DFT results

With r²SCAN, we obtain for orthorhombic ordered MgSn0.5Ge0.5O3 [#38] (2 + 2 superlattice) a computed band gap of 3.11 eV.
With HSE, we obtain for monoclinic PdCuTe2Se2 [#10] (1 + 1 superlattice) a computed band gap of 0.00 eV.
Calculations on tetragonal Zr-Co-Pt compound Zr4CoPt [#97] with LAK yield a computed band gap of 0.00 eV.
With PBEsol+DMFT, we obtain for monoclinic Ti2CoSb (titanium cobalt antimonide) [#11] a computed band gap of 0.00 eV.
Calculations on Y4AlGaSn4 [Pmmn] (2 + 2 superlattice) with r²SCAN yield a computed band gap of 0.00 eV.
With HSE, we obtain for orthorhombic Ti-Ag compound TiAg [#51] a computed band gap of 0.00 eV.
Calculations on tetragonal Ta-V compound Ta2V [#123] with HSE yield a computed band gap of 0.00 eV.
With GW (G0W0@r²SCAN), we obtain for monoclinic ordered SrAgBiSe1.5S1.5 [#6] (1 + 1 superlattice) a computed band gap of 1.66 eV.
With HSE, we obtain for trigonal ordered Na0.5Li0.5ScS2 [#156] (3 + 3 superlattice) a computed band gap of 2.50 eV.
Calculations on tetragonal ordered NaSr0.5Ca0.5Sb [#115] (1 + 1 superlattice) with GW (G0W0@r²SCAN) yield a computed band gap of 2.58 eV.
With HSE06+D3(BJ), we obtain for 3R-tantalum diselenide [#160] a computed band gap of 0.00 eV. Measurements on it find a band gap of 0 eV (a metal, no gap).
Calculations on NbIrSi [F-43m] with N12-SX yield a computed band gap of 1.20 eV.
Calculations on orthorhombic Ta-Zn-Pt compound Ta2Zn3Pt3 [#25] (1 + 1 superlattice) with r²SCAN+SOC yield a computed band gap of 0.00 eV.
With r²SCAN, we obtain for orthorhombic Ta-Nb-Fe compound TaNbFe [#69] a computed band gap of 0.00 eV.
With HSE, we obtain for trigonal SrCaMgH6 (strontium calcium magnesium hydride) [#156] (1 + 1 superlattice) a computed band gap of 3.34 eV.
Calculations on monoclinic ordered InAs0.5P0.5 [#8] with B3PW91 yield a computed band gap of 1.12 eV.
Calculations on hexagonal Pb3NBi [#194] with HSE yield a computed band gap of 0.00 eV.
Calculations on monoclinic USb2O6 [#12] with HISS+SOC yield a computed band gap of 3.11 eV.
Calculations on tetragonal LaLuV2O8 (lanthanum lutetium vanadium oxide) [#119] (1 + 1 superlattice) with HSE yield a computed band gap of 4.47 eV.
Calculations on NaCuClI [P3m1] with GGA-PBEsol yield a computed band gap of 1.49 eV.
With HSE, we obtain for tetragonal In3P2As [#119] a computed band gap of 1.04 eV.
With SOGGA, we obtain for Ba6SnGeO2 [Pmma] (2 + 2 superlattice) a computed band gap of 0.00 eV.
Calculations on cubic Mo-Ir compound Mo3Ir [#223] with HSE yield a computed band gap of 0.00 eV. Measurements on it find a band gap of 0 eV (a metal, no gap).
Calculations on hexagonal Hf2HgN (hafnium mercury nitride) [#194] with LDA+SOC yield a computed band gap of 0.00 eV.
With OFR2, we obtain for HfVNi2Ge2 [Pmm2] (1 + 1 superlattice) a computed band gap of 0.00 eV.
With HSE, we obtain for cubic Ta-Ru-In compound TaRu2In [#225] (remark: doubtful) a computed band gap of 0.39 eV.
With PBEsol+DMFT, we obtain for orthorhombic Ta-Ru compound Ta5Ru [#65] a computed band gap of 0.00 eV.
Calculations on TaMnNi2 [I4/mmm] with rSCAN yield a computed band gap of 0.00 eV.
Calculations on tetragonal V-Fe-Ni-Pt compound VFeNiPt [#123] (1 + 1 superlattice) with GGA-PBEsol (remark: doubtful) yield a computed band gap of 0.00 eV.
Calculations on trigonal Y3PTe2 [#164] with DFT-LDA yield a computed band gap of 0.00 eV.
Calculations on Cs2CaMgSb2 [P-4m2] with DD-r²SCANH yield a computed band gap of 2.14 eV.
With GGA-PBEsol, we obtain for hexagonal Cu4Sn2BiSb (copper tin bismuth antimonide) [#187] (2 + 2 superlattice) a computed band gap of 0.00 eV.